Simulation summary

VO₂ (I4/mmm, no. 139), +1% biaxial strain in the (100) plane, other dimensions held; MACE-MPA-0 (machine-learned potential); strain-induced change in total energy 2.384 meV per atom; mean biaxial stress (tension positive) 1.553 GPa
24R-SiC (R3m); vdW-DF-C09; enthalpy of formation -0.26 eV atom⁻¹; vs measured: SiC (phase not stated): formation enthalpy = -15 kcal/mol (298 K)
ZrTiSe4 (P2/m), +1.5% biaxial strain in the (100) plane, other dimensions held; PBE+D3(BJ); calculated bandgap 0.00 eV
FeCoB₂ (Amm2, no. 38), -2% uniaxial strain along [100]; SevenNet-0 (machine-learned potential); volume per atom 7.9 Å³/atom
CSi7 (Cm), -0.75% biaxial strain in the (001) plane; PET-OMat-S (machine-learned potential); volume per atom 17.3 Å³/atom
CrS₂ (P3̄m1, no. 164); rVV10; volume per atom 17.7 Å³/atom
Ag3Cu3Bi2 (Pmm2); PET-OMat-S (machine-learned potential); G_VRH 21.69 GPa; VRH Young's modulus 59.28 GPa
CsNdNi4As4 (C2/m); DFT-PBEsol; ρ 7.206 g/cm3; mean nearest-neighbour distance 2.490 Å; lattice parameter a 12.90 Å; b-axis length 3.888 Å; lattice constant c 7.820 Å; angle β between the conventional lattice vectors a and c 107.5 deg
RbCdSb (P4/nmm, no. 129), +2.4% biaxial strain in the (001) plane; DFT-r2SCAN; lattice parameter a 5.050 Å; lattice constant c 8.357 Å; ρ 4.982 g/cm3; mean nearest-neighbour distance 3.259 Å; shortest bond length from Cd to its first coordination sphere 3.007 Å; longest Cd bond length in the first coordination shell 3.007 Å; vs measured: unstrained RbCdSb (P4/nmm): a = 4.823 Å (single crystal, 100 K, single-crystal X-ray diffraction)
ZnBi₂GeO₆ (R3, no. 146), on the lattice of ZnBi2SnO6; DFT-PBEsol; calculated bandgap 2.68 eV
KCoF₄ (Amm2, no. 38); PBE+U; enthalpy of formation -2.52 eV atom⁻¹
La₂LuScO₆ (P6̄m2, no. 187), on the lattice of Y2LuScO6; DFT-PBEsol; hole eff. mass (directional harmonic avg.) 2.179 m₀
AuIn₂ (Fm3̄m, no. 225); DFT-PBE; stiffness matrix element C44 19.18 GPa; Poisson's ratio (Hill) 0.347; vL (polycrystal) 2.844 km/s; S-wave velocity of the polycrystalline material 1.377 km/s; Debye characteristic temperature from elastic data 157.6 K; vs measured: Debye temperature = 187 K (CaF2 type, calorimetric, extrapolated to 0 K)
RuCoSi₂ (P2₁, no. 4), -3% biaxial strain in the (001) plane, other dimensions held; MACE-MPA-0 (machine-learned potential); strain-induced change in total energy 38.73 meV per atom; mean biaxial stress (tension positive) -19.00 GPa
face-centered cubic Ir, at 8 GPa; DFT-r2SCAN; lattice parameter a 3.827 Å; ρ 22.78 g/cm3; mean nearest-neighbour distance 2.706 Å; shortest bond length from Ir to its first coordination sphere 2.706 Å; longest Ir bond length in the first coordination shell 2.706 Å; volume change -1.989 %; vs measured: Ir (Fm-3m) at ambient pressure: density = 22.56 g/cm³ (at STP); Ir (fcc, Fm-3m) at ambient pressure: a = 3.84 Å (298 K)
Sr₂GaTaO₆ (I4/m, no. 87), -0.5% biaxial strain in the (001) plane; DFT-PBE; strain-induced change in total energy 0.558 meV per atom; mean biaxial stress (tension positive) -1.221 GPa
orthorhombic GeSe; r2SCAN+rVV10; G_VRH 19.49 GPa; VRH Young's modulus 47.54 GPa; Poisson's ratio (Hill) 0.220
Nb₃Sn (Pm3̄m, no. 221), +3.6% shear strain between [001] and [110]; DFT-PBEsol; mean nearest-neighbour distance 2.913 Å; shortest bond length from Sn to its first coordination sphere 2.913 Å; longest Sn bond length in the first coordination shell 2.988 Å
ordered Cd₀.₅Zn₀.₅S₀.₅Se₀.₅ (Pmm2, no. 25); DFT-r2SCAN; me* 0.14 m₀
InAl₂PAs₂ (I4̄m2, no. 119), at 1 GPa; GLLB-SC; hole eff. mass (directional harmonic avg.) 0.264 m₀
Cd3ZnSe4 (Pmc21); DFT-PBEsol; volume per atom 26.6 Å³/atom
BiSeBr (Pnma); PET-OMAD-S (machine-learned potential) (remark: doubtful: it relaxed to a cell whose proportions differ from the given one's by over 8%); volume per atom 29.9 Å³/atom
Fe₃Co (R3̄m, no. 166), +0.5% uniaxial strain along [11-20]; DFT-PBE; calculated bandgap 0.00 eV
LiInO₂ (I4₁/amd, no. 141), +2% uniaxial strain along [001]; DFT-PBEsol (remark: without LO-TO splitting); highest Γ-point phonon frequency 552 cm⁻¹
BaAl₂B₂O₇ (R32, no. 155), -3% biaxial strain in the (0001) plane; revPBE+D3; calculated bandgap 4.90 eV; vs measured: unstrained BaAl2B2O7 (R32): optical gap = 6.19 eV
cubic CsTlCl₃ (Fm3̄m, no. 225), +3% uniaxial strain along [111], other dimensions held; DFT (LDA); hole eff. mass (directional harmonic avg.) 0.520 m₀; strain-induced change in total energy 1.812 meV per atom; uniaxial normal stress (compression negative) 0.624 GPa
GaAlNSb (P3m1, no. 156), on the lattice of InAlNSb; DFT-PBEsol; electronic DOS in a window of about ±0.2 eV centered on the Fermi energy 0.333 states/eV per atom
beta-LiVAsO₅, +0.75% uniaxial strain along [100]; DFT-PBE; lattice parameter a 7.746 Å; b-axis length 6.521 Å; lattice constant c 7.543 Å; ρ 3.710 g/cm3; mean nearest-neighbour distance 1.742 Å; shortest bond length from Li to its first coordination sphere 2.047 Å; vs measured: LiVAsO5 (Pnma): a = 7.592, b = 6.471, c = 7.422 Å (diffraction, on the paper's own axes)
rutile SnO₂ (P4₂/mnm, no. 136), +1.5% uniaxial strain along [100]; DFT-HSE06; calculated bandgap 2.81 eV; vs measured: unstrained SnO2 (P42/mnm): band gap = 3.6 eV (300 K, optical)
NbReS₂Se₂ (R3m, no. 160), +1% biaxial strain in the (0001) plane; PBE+D3(BJ); lattice parameter a 3.351 Å; lattice constant c 34.94 Å; ρ 7.347 g/cm3; mean nearest-neighbour distance 2.473 Å; shortest bond length from S to its first coordination sphere 2.400 Å; longest S bond length in the first coordination shell 2.463 Å
VTaGe2 (Pmm2); DFT-PBE; electronic DOS in a window of about ±0.2 eV centered on the Fermi energy 0.522 states/eV per atom; average band velocity magnitude at EF 4.415 10⁵ m/s
Hg₃S₂Te (I4/mmm, no. 139); r2SCAN+rVV10; electronic DOS in a window of about ±0.2 eV centered on the Fermi energy 0.372 states/eV per atom